Simulation summary

1. Al3As2InSb2 in R3m, at the lattice parameters of InAl3P2Sb2: hybrid DFT (HSE06) calculated bandgap 1.3 eV
2. Sn2GeSi in P3m1: BEEF-vdW calculated bandgap 0.0 eV
3. Ge2HfNb2Ta in I4mm: r²SCAN+SOC calculated bandgap 0.0 eV
4. CaCdF4 in Pmmn, 2/2 superlattice: DFT (r2SCAN) calculated bandgap 5.1 eV
5. HgPtTi in P4/nmm: vdW-DF2 (remark: doubtful: it relaxed to a cell whose proportions differ from the given one's by over 8%) calculated bandgap 0.0 eV
6. C2TaZr in R3m, at the lattice parameters of TaNbC2: hybrid DFT (HSE06) calculated bandgap 0.0 eV
7. Mg4STeSe2 in Amm2: LDA+SOC calculated bandgap 1.5 eV
8. MgCd3S2Te2 in Fmm2: rMGGAC calculated bandgap 1.9 eV
9. Ag2AlInO4 in P-3m1: hybrid DFT (HSE06) calculated bandgap 2.1 eV
10. RhSrZn in Imma: hybrid DFT (HSE06) calculated bandgap 0.0 eV
11. Na2O4W in I-42m: r²SCAN0+SOC calculated bandgap 7.4 eV
12. FeMgO4 in Pnc2, at the lattice parameters of MgRuO4: hybrid DFT (HSE06) (remark: doubtful: it relaxed to a cell whose proportions differ from the given one's by over 8%) calculated bandgap 1.3 eV
13. Cs2LiInCl6 in Fm-3m, at 1 GPa: AM05 calculated bandgap 2.9 eV
14. GeMn in P213: MS1 calculated bandgap 0.0 eV; vs lab value: band gap = 0 eV (a metal, no gap)
15. V2NbC2 in C2/c: hybrid DFT (HSE06) calculated bandgap 0.0 eV
16. Ba3GeN in Pm-3m: HISS calculated bandgap 0.0 eV
17. GaKS4Sn in I-4, -1.5% biaxial strain parallel to (001): CAM-B3LYP calculated bandgap 6.3 eV; vs lab value: unstrained GaKS4Sn (cubic, Pa-3): band gap = 2.1 eV
18. ordered CdS0.2Se0.8 in R3m: r²SCANh calculated bandgap 1.6 eV
19. tetragonal perovskite O3SnSr: DFT (PBEsol) calculated bandgap 1.9 eV; vs lab value: O3SnSr (perovskite, Pnma): optical gap = 4.06 eV
20. AlB2N3 in I-4m2: QSGW calculated bandgap 5.4 eV
21. MoSnW in I4/mmm, -1% biaxial strain parallel to (001): hybrid DFT (HSE06) calculated bandgap 0.0 eV
22. Mo2SSeTe2 in Pm: hybrid DFT (HSE06) calculated bandgap 0.0 eV
23. NaCl-type CHf: r²SCAN+rVV10 calculated bandgap 0.0 eV
24. BCHfZr in P4/mmm: hybrid DFT (HSE06) calculated bandgap 0.0 eV
25. wurtzite BeTe in P63mc, under an applied pressure of 1 GPa: DD-r²SCANH calculated bandgap 3.2 eV; vs lab value: BeTe (zinc blende, F-43m) at ambient pressure: band gap = 2.8 eV (300 K, indirect, optical reflection)
26. B2SeTeZr4 in P-6m2, at the lattice parameters of Zr4C2TeSe: hybrid DFT (HSE06) calculated bandgap 0.0 eV
27. MgPt2SrZr in I-4m2: DFT (PBEsol) calculated bandgap 0.0 eV
28. AuLiO4Sr2 in P4/mmm: B3PW91 calculated bandgap 3.2 eV
29. Ba4SbAs in P4/mmm: hybrid DFT (HSE06) calculated bandgap 0.0 eV
30. GaSbSe2Te in Cm: r²SCAN+D3(BJ) (remark: doubtful: the gap is so narrow that the bands may be crossed or inverted) calculated bandgap 0.1 eV
31. Pd3FeZn2 in P4/mmm: hybrid DFT (HSE06) calculated bandgap 0.0 eV
32. MgCN2 in P63/mmc: hybrid DFT (HSE06) calculated bandgap 4.9 eV